| crystal | space group | case | method | remark | result | experiment |
|---|---|---|---|---|---|---|
| FeIr5In4 | P4/mmm | - | HSE06 hybrid DFT | - | calculated band gap 0.0 eV | - |
| magnesium chromium oxide Mg2Cr2O7 | C2/m | (110) surface, film 9.9 angstroms in thickness | r²SCAN+rVV10 | - | net magnetization 0.2 μB per atom | - |
| Ca2CdAsBi | Cmc2_1 | (100) surface, film 4.5 angstroms in thickness | HSE06 hybrid DFT | - | mean nearest-neighbour (NN) spacing 2.823 Å; z_max − z_min of the slab's atomic positions 2.901 Å; shortest nearest-neighbor distance 2.725 Å | - |
| B2 VRu | Pm-3m | - | HSE06 hybrid DFT | - | V/N 13 Å3/atom | volume = 13.37 Å³/atom (diffraction) |
| Sn3S2Se4 | C2/m | - | DFT-LDA | - | bulk elastic modulus 38 GPa | - |
| Ga4AlP3As2 | Cm | neutral aluminum on the arsenic site (next to 2 Al and 2 Ga), 30-atom supercell, referenced to the pure elements | DFT (PBEsol) | - | ΔEf 3.2 eV | - |
| YRu4As10P2 | P1 | - | r2SCAN meta-GGA | - | mass density 7.175 g/cm³; mean nearest-neighbour (NN) spacing 2.446 Å; cell length a 7.300 Å; lattice parameter b 7.315 Å; lattice constant c 7.316 Å; average bond length from P to its 4 closest atoms 2.421 Å | - |
| MAX-phase Ti2AlN | - | - | DFT-LDA | - | mean density of states in a window of roughly ±0.4 eV centred on EF 0.455 states/eV per atom | - |
| Mg2Hg4S2TeSe3 | Cm | - | HSE06 hybrid DFT | - | calculated band gap 0.5 eV | - |
| lanthanum germanide LaGe | Cmcm | - | HISS | - | calculated band gap 0.0 eV | LaGe (Pnma): band gap = 0 eV (metallic, no gap) |
| hafnium vanadium arsenide Hf6VAs2 | P-62m | - | PET-MAD-S 1.6 (machine-learned potential) | - | bulk elastic modulus 127 GPa | - |
| lanthanum tin selenide LaSnSe | P4/nmm | (100) surface, film 12.5 angstroms in thickness | DFT (PBEsol) | - | calculated band gap 0.0 eV | - |
| Cu | C2/m | Fe substituting for Cu (site 1 of 2), 1 in 27 | DFT (PBEsol) | - | mean density of states in a window of roughly ±0.4 eV centred on EF 0.394 states/eV per atom; spin polarization near the Fermi level -28.27 %; net spin magnetic moment per cell 2.541 μ_B; largest on-site spin moment 2.601 μ_B | - |
| ordered Al0.25In0.75N | Amm2 | - | r2SCAN meta-GGA | - | V/N 15 Å3/atom | - |
| VMoMnFeAl | R3m | (11-20) surface, film 4.1 angstroms in thickness | HSE06 hybrid DFT | doubtful: it includes the strain energy of another functional's geometry | surface energy per unit area 2.9 J/m2 | - |
| BiSb2GaTe6 | Cm | - | rVV10 | - | formation energy per atom -0.1 eV atom⁻¹ | - |
| SnGeS2Se2 | P2_1/m | gallium replacing tin, 1 out of 4 | optB86b-vdW | doubtful: it includes the strain energy of another functional's geometry | substitutional energy 0.3 eV | - |
| AuAg2InSn intermetallic | Fmm2 | - | HSE06 hybrid DFT | - | calculated band gap 0.0 eV | - |
| scandium sulfide Sc2S3 | Fddd | - | HSE06 hybrid DFT | - | cell length a 7.417 Å; lattice parameter b 10.41 Å; lattice constant c 22.09 Å | - |
| copper gallium oxide Cu6GaO8 | I4/mmm | gold replacing copper, 1 out of 12 | r2SCAN meta-GGA | - | substitutional energy 1.6 eV | - |
| La6CO5 | C2/m | - | r²SCAN+D3(BJ)-ATM | - | mean density of states in a window of roughly ±0.4 eV centred on EF 0.370 states/eV per atom | - |
| hafnium tantalum vanadium germanide HfTaV2Ge2 | P4mm | scandium replacing hafnium, 1 out of 4 | r²SCAN+D3(BJ)-ATM | - | mean density of states in a window of roughly ±0.4 eV centred on EF 0.419 states/eV per atom | - |
| Ba3Mg2 | P4/mmm | (110) surface, 12.1 Å film | HSE06 hybrid DFT | - | E_vac − EF 2.4 eV | - |
| calcium yttrium nickel arsenide CaYNi2As2 | P6_3/mmc | manganese replacing nickel, 1 out of 12 | MACE-MPA-0 (machine-learned potential) | - | substitutional energy 1.3 eV | - |